First-principles data

With PET-MAD-S 1.6 (machine-learned potential), we obtain for Pt<sub>3</sub>S<sub>2</sub>Se<sub>2</sub>Te<sub>2</sub> (space group C2/m, #12) (remark: doubtful: it relaxed to a cell whose proportions differ from the given one's by over 8%) a shear modulus (Hill average) of 18.49 GPa, a Young's modulus (Hill average) of 45.94 GPa, a Poisson's ratio (Hill average) of 0.242, a longitudinal speed of sound in a polycrystal of 2.572 km/s, a transverse speed of sound in a polycrystal of 1.500 km/s and an elastic Debye temperature of 172.1 K.
With DFT-LDA, we obtain for Al<sub>2</sub>GaN<sub>3</sub> (space group C2/m, #12) a computed widest gap near the Fermi level of 2.559 eV and a computed gap between filled and empty levels of 2.559 eV. Experiment gives Al2GaN3 (alloy, P63mc) a band gap of 4.87 eV (film, optical transmittance and reflectance).